According to MEAM (force field), silicon carbide (P-4m2) ((001) plane strained biaxially by -0.5%) has a volume of 10 Å³/atom. Experiment gives unstrained SiC (R3m) a volume of 10.34 Å³/atom (diffraction).